First-principles data

Within PET-OMat-S (machine-learned potential), BeHgGe2As4 (I-42m) (remark: without LO-TO splitting) is found to have a top optical phonon of 497 cm⁻¹.
Within DFT-PBEsol, BaHgAsH (P4/nmm, No. 129) (ε_biax = -0.5% in the (001) plane) is found to have a lowest optical phonon at the zone centre (negative if imaginary) of 40.64 cm⁻¹.
Within PET-OMat-S+D3(BJ) (machine-learned potential), InAl₅AsSb₅ (P3m1, No. 156) is found to have a volume of 29 Å³ per atom.
Within DFT-PBEsol, CaO₃ (Aea2, No. 41) (ε_biax = +1% in the (001) plane) is found to have an energy relative to the unstrained cell of 0.903 meV/atom and a mean in-plane stress, positive in tension of 1.228 GPa.
Within DFT (LDA), Sn₄Se₃Te (Cmmm, No. 65) is found to have a volume of 27 Å³ per atom.
Be2HgZnS4 (Cm) was studied in SevenNet-l3i5 (machine-learned potential), where its bulk modulus equals 73 GPa.
CaGeCl₄ (C2/m, No. 12) was studied in HSE06+BSE, where its binding energy of the lowest direct exciton equals 0.791 eV and its refractive index at 589 nm with excitons equals 2.181.
Within MACE-MPA-0 (machine-learned potential), YPt5 (F-43m) is found to have a volume of 18 Å³ per atom.
CsRbMg₂Sb₂ (P4mm, No. 99) was studied in DD-RSH-CAM, where its calculated band gap equals 1.6 eV.
CrGeS₂ (R3̄m, No. 166) was studied in DFT-r2SCAN (remark: not the ground state), where its lowest optical phonon at the zone centre (negative if imaginary) equals 24.80 cm⁻¹.
Within DFT-r2SCAN, Cs₃H₂F (Immm, No. 71) (ε_biax = +0.75% in the (001) plane) is found to have a lattice constant a of 4.421 Å, a lattice constant b of 6.272 Å, a lattice constant c of 13.19 Å, a density of 3.811 g/cm³, a mean distance to the nearest neighbour of 3.079 Å and a shortest distance from Cs to its first shell of neighbours of 3.029 Å.
Within DFT-PBEsol, CsK2Au3 (P4/mmm) (on the lattice of CsRb2Au3) (remark: doubtful: the gap is so narrow that the bands may be crossed or inverted) is found to have a calculated band gap of 0.0 eV.
Experimentally, CdGa2Se4 (I-4) has a static permittivity of 9.7 (in the basal plane). CdGa2Se4 (P-42m) was studied in DFT-PBEsol (remark: doubtful), where its static permittivity equals 11.
YScGe2O7 (C2) was studied in r2SCAN+D3(BJ), where its calculated band gap equals 4.8 eV.
Hf₂SnS₆ (P3̄m1, No. 164) (1 GPa) was studied in SCAN+rVV10, where its volume equals 22 Å³ per atom.
Y₂Sc₂AlN₅ (R3m, No. 160) (uniaxial strain ∥ [11̄00]: -1%) was studied in PET-OMAD-S+D3(BJ) (machine-learned potential), where its volume equals 11 Å³ per atom.
Within TASK, Sr₂Zn₂OSe₂F₂ (I4/mmm, No. 139) is found to have a mean electron mass of 0.37 electron masses.
As measured, unstrained GaN (wurtzite, P63mc) has an electronic permittivity of 5.35 (high-frequency) and a refractive index of 2.29 (at 1240 nm). Within DFT-PBEsol, wurtzite GaN (P63mc) (+1% biaxial strain in the (10-10) plane) is found to have a lowest optical phonon at the zone centre (negative if imaginary) of 135.8 cm⁻¹, a mean electronic relative permittivity of 5.952 and a long-wavelength refractive index (mean over directions) of 2.440.
In₂Ga₃N₅ (R3m, No. 160) was studied in DFT-PBEsol, where its bulk modulus equals 160 GPa.
HfSiSe₄ (I4₁/amd, No. 141) was studied in r2SCAN+D3(BJ), where its energy of formation equals -0.9 eV per atom.
Mg₄Sc₄ZnNi (Cmmm, No. 65) was studied in SevenNet-l3i5 (machine-learned potential) (remark: doubtful: it relaxed to a cell whose proportions differ from the given one's by over 8%), where its lowest optical phonon at the zone centre (negative if imaginary) equals 49.97 cm⁻¹.
Within rev-vdW-DF2, Cu₃InSb₂ (I4/mmm, No. 139) is found to have a volume of 20 Å³ per atom.
NbCu3 (P4/mmm) was studied in DFT-PBEsol, where its bulk modulus equals 170 GPa.
In the lab, Al0.75Ga0.25N (alloy, wurtzite, P63mc) shows a band gap of 5.25 eV (film, 300 K, deep-UV photoluminescence). Within DFT-HSE06, GaAl3N4 (P-43m) (-0.75% biaxial strain in the (001) plane) is found to have a calculated band gap of 4.6 eV.
Within MS-B86bl, Ti₇In (Fm3̄m, No. 225) (remark: doubtful: the average over energy may be far from the value at the Fermi level itself, and can even change the other way) is found to have a density of states within about 0.2 eV of the Fermi level of 1.419 states/eV per atom.
LiK₂AgO₂ (I4/mmm, No. 139) was studied in DFT-r2SCAN, where its energy of formation equals -1.2 eV per atom.
Zr2V3Al (R-3m) was studied in DFT-PBEsol (remark: without LO-TO splitting), where its top optical phonon equals 375 cm⁻¹.
Within DFT-PBEsol, BaCa₂S₃ (P3̄m1, No. 164) is found to have a static permittivity of 13.
CdMgZnTe₃ (Cc, No. 9) was studied in DFT-r2SCAN, where its hole mass (harmonic mean over directions) equals 0.298 m_e, its highest zone-centre vibration of the computed cell equals 258.7 cm⁻¹ and its energy of mixing from CdZn2Te3 and CdMg2Te3 in the Cc structure equals 5.324 meV/atom.
LiLaTe2 (R-3m) was studied in DFT-PBEsol, where its calculated smallest direct gap equals 1.835 eV.
ZrPt₂S₂Se₄ (C2/m, No. 12) was studied in rev-vdW-DF2, where its mean electron mass equals 0.81 electron masses.
CoPdNi4 (P3m1) (+2.4% uniaxial strain along [11-20], other dimensions held) was studied in DFT-PBEsol, where its net moment equals 0.8 μB per atom.